Compound & Symmetry & Case & Method & Result & expt. \\
\hline
SnNa$_{2}$SiO$_{5}$ & P4/nmm, tetragonal & - & DFT (r2SCAN) & calculated minimum direct band gap 3.26 eV & - \\
(ClOF3)2(Cl2) & P-1 & - & r²SCAN+rVV10 & mass density 2.38 g/cm^3; cohesive energy (E$_{coh}$) 1.86 eV/atom & - \\
AuMg$_{3}$ & P2$_{1}$3, cubic & - & DFT (r2SCAN) & mean atomic volume 22 Å3/atom & AuMg3 (P-3c1): volume 19.96 Å³/atom (diffraction) \\
PrB$_{2}$ & P6/mmm, hexagonal & - & DFT-PBE & mass density 6.61 g/cm^3; formation energy ΔE$_{cp}$ relative to the most competing phases 220 meV atom⁻¹; N(E$_{F}$) 0.57 per eV per atom & - \\
MgSiO$_{3}$ perovskite & - & - & HISS & calculated bandgap energy E$_{g}$ from HISS 9.34 eV; calculated smallest vertical gap relative to the band gap E$_{g}$, both from HISS 0.07 eV & MgSiO3 (enstatite, Pbca): band gap 8.8 eV (300 K, normal-incidence specular reflectance) \\
SnCaTeO$_{6}$ & P312, trigonal & - & DFT (r2SCAN) & mass density 5.25 g/cm^3; formation energy ΔE$_{cp}$ relative to the most competing phases -16 meV atom⁻¹; cohesive energy (E$_{coh}$) 4.69 eV/atom & - \\
ordered Ba$_{0.5}$Sr$_{0.5}$Fe$_{2}$O$_{4}$ & P$\bar{3}$1m, trigonal & - & DFT (r2SCAN) & mean atomic volume 15 Å3/atom & volume 14.62 Å³/atom (diffraction) \\
Fe$_{2}$SrS$_{4}$ & I422, tetragonal & - & r²SCAN linear response, mean field & linear-response MFA antiferromagnetic transition temperature T_N 1851 K & - \\
BiMnBaAs & I4/mmm, tetragonal & - & DFT (r2SCAN) & mean atomic volume 29 Å3/atom & - \\
Hf$_{9}$C$_{8}$ & P$\bar{3}$m1, trigonal & - & DFT (r2SCAN) & enthalpy of formation -1.0 eV/atom & - \\
Co$_{4}$Cs$_{3}$O$_{8}$ & P$\bar{4}$, tetragonal & transition: Curie & r²SCAN+U fit to orders, Monte Carlo & Curie point from a fit to magnetic orderings 902 K & - \\
OsP$_{4}$ & C2/c, monoclinic & - & DFT (r2SCAN) & net magnetic moment μ 0.0 μ_B/atom & - \\
Rh$_{2}$MnS$_{4}$ & Fd$\bar{3}$m, cubic & - & DFT (r2SCAN) & enthalpy of formation -0.8 eV/atom & - \\
Ir$_{4}$Rh$_{2}$Os$_{5}$Ta$_{9}$ & I$\bar{4}$, tetragonal & - & DFT-PBE & enthalpy of formation -0.4 eV/atom & - \\
MnNa$_{2}$O$_{3}$ & C2/m, monoclinic & - & DFT-PBE & highest magnetic moment on any atom 2.43 μ_B; saturation magnetization 0.00 T; energy change from FM to the most stable non-FM ordering -46 meV per magnetic atom & - \\
PdRh & P6$_{3}$/mmc, hexagonal & spin polarization neglected & DFT (r2SCAN) & enthalpy of formation 0.1 eV/atom & - \\